Simulation summary

Calculations on RuCoAl2 (I4/mmm) with DFT-PBEsol yield an a-axis length of 4.103 Å, a unit-cell parameter c of 11.68 Å, a D_calc of 7.228 g/cm3, an average nearest-neighbor distance ⟨d_NN⟩ of 2.513 Å, a minimum distance from Co to its nearest neighbors of 2.515 Å and a maximum first-shell bond length around cobalt of 2.521 Å.

With DFT-r2SCAN, we obtain for HfKLaO6Ti (F-43m) (P = 8 GPa) an a-axis length of 7.895 Å, a D_calc of 6.754 g/cm3, an average nearest-neighbor distance ⟨d_NN⟩ of 2.108 Å, a minimum distance from K to its nearest neighbors of 2.792 Å, a maximum first-shell bond length around potassium of 2.792 Å and a change in cell volume of -3.785 %.

Calculations on InNi2Sb (Pmn21) (under uniaxial strain of +0.75% in the [010] direction) with DFT-PBE yield an a-axis length of 3.818 Å, a cell length b of 6.198 Å, a unit-cell parameter c of 5.753 Å, a D_calc of 8.634 g/cm3, an average nearest-neighbor distance ⟨d_NN⟩ of 2.580 Å and a minimum distance from Ni to its nearest neighbors of 2.517 Å.

With DFT-PBE, we obtain for a sheet of MoReS4 an a-axis length of 3.143 Å, a cell length b of 5.562 Å, an average nearest-neighbor distance ⟨d_NN⟩ of 2.397 Å, a vertical distance between the top and bottom atoms of 3.267 Å, a minimum distance from Re to its nearest neighbors of 2.382 Å and a maximum first-shell bond length around rhenium of 2.415 Å.

Calculations on fcc Co (under uniaxial strain of +0.5% in the [111] direction) with DFT-PBE yield an a-axis length of 3.526 Å, a D_calc of 8.929 g/cm3, an average nearest-neighbor distance ⟨d_NN⟩ of 2.488 Å, a minimum distance from Co to its nearest neighbors of 2.488 Å, a maximum first-shell bond length around cobalt of 2.498 Å and an average transverse strain of -0.107 %. As measured, unstrained Co (cubic, Fm-3m) has a = 3.561 Å. As measured, unstrained Co (β, Fm-3m) has a density of 8.7 g/cm³ (293 K).

Calculations on YZr2Ni3Al3 (Imm2) (-2.4% biaxial strain in the (001) plane) with DFT-PBE yield an a-axis length of 6.960 Å, a cell length b of 11.80 Å, a unit-cell parameter c of 7.145 Å, a D_calc of 5.982 g/cm3, an average nearest-neighbor distance ⟨d_NN⟩ of 2.570 Å and a minimum distance from Ni to its nearest neighbors of 2.412 Å.

With DFT-PBE, we obtain for an ultrathin sheet of S6Sn2Ti an a-axis length of 3.606 Å, a cell length b of 18.99 Å, an average nearest-neighbor distance ⟨d_NN⟩ of 2.516 Å and a vertical distance between the top and bottom atoms of 2.973 Å.

Calculations on Co2KLaO6 (P4/mmm) with DFT-PBEsol yield an a-axis length of 5.381 Å, a unit-cell parameter c of 3.722 Å, a D_calc of 6.036 g/cm3 and an average nearest-neighbor distance ⟨d_NN⟩ of 2.033 Å.

With DFT-r2SCAN, we obtain for As4MoNb (Cm) (under uniaxial strain of -1.2% in the [010] direction) an a-axis length of 9.230 Å, a cell length b of 3.336 Å, a unit-cell parameter c of 7.802 Å, a D_calc of 7.726 g/cm3, an average nearest-neighbor distance ⟨d_NN⟩ of 2.583 Å and a minimum distance from Nb to its nearest neighbors of 2.649 Å.

With DFT-r2SCAN, we obtain for NbO4Ta (P21/c) (-0.5% biaxial strain parallel to (010)) an a-axis length of 5.701 Å, a cell length b of 4.983 Å, a unit-cell parameter c of 5.699 Å, a D_calc of 7.970 g/cm3, an average nearest-neighbor distance ⟨d_NN⟩ of 2.001 Å and a minimum distance from O to its nearest neighbors of 1.999 Å.

Calculations on Cu3Ni (I4/mmm) with DFT-r2SCAN yield an a-axis length of 3.575 Å, a unit-cell parameter c of 6.991 Å, a D_calc of 9.269 g/cm3, an average nearest-neighbor distance ⟨d_NN⟩ of 2.500 Å, a minimum distance from Cu to its nearest neighbors of 2.500 Å and a maximum first-shell bond length around copper of 2.528 Å.

Calculations on FeMnSe2 (P-4m2) (-1.2% biaxial strain parallel to (001)) with rev-vdW-DF2 yield an a-axis length of 3.499 Å, a unit-cell parameter c of 5.832 Å, a D_calc of 6.251 g/cm3, an average nearest-neighbor distance ⟨d_NN⟩ of 2.376 Å, a minimum distance from Fe to its nearest neighbors of 2.376 Å and a maximum first-shell bond length around iron of 2.474 Å.

Calculations on W2SeTe3 (P3m1) (P3m1 order with 20% unlike pairs) with PBE+D3(BJ) yield an a-axis length of 3.443 Å, a unit-cell parameter c of 13.50 Å, a D_calc of 9.942 g/cm3 and an average nearest-neighbor distance ⟨d_NN⟩ of 2.665 Å.

With PBE+D3(BJ), we obtain for PdS2 (Pbca) (+2% biaxial strain in the (001) plane) an a-axis length of 5.620 Å, a cell length b of 5.687 Å, a unit-cell parameter c of 6.690 Å, a D_calc of 5.297 g/cm3, an average nearest-neighbor distance ⟨d_NN⟩ of 2.166 Å and a minimum distance from Pd to its nearest neighbors of 2.378 Å. Experiment gives PdS2 (Pbca) a = 5.46, b = 5.541, c = 7.531 Å (powder, on the paper's own axes). Experiment gives unstrained PdS2 (orthorhombic, Pbca) a density of 4.71 g/cm³.

With DFT-PBEsol, we obtain for a sheet of Zn2PBr an a-axis length of 3.958 Å, an average nearest-neighbor distance ⟨d_NN⟩ of 2.350 Å and a vertical distance between the top and bottom atoms of 3.579 Å.

Calculations on 2H-Se2W (P63/mmc) (P = 6 GPa) with rev-vdW-DF2 yield an a-axis length of 3.243 Å, a unit-cell parameter c of 12.38 Å, a D_calc of 10.07 g/cm3, an average nearest-neighbor distance ⟨d_NN⟩ of 2.523 Å, a minimum distance from Se to its nearest neighbors of 2.523 Å and a maximum first-shell bond length around selenium of 2.523 Å. Measurements on Se2W (2H, P63/mmc) at ambient pressure find a = 3.286 Å. Measurements on Se2W (hexagonal, P63/mmc) at ambient pressure find a density of 9 g/cm³.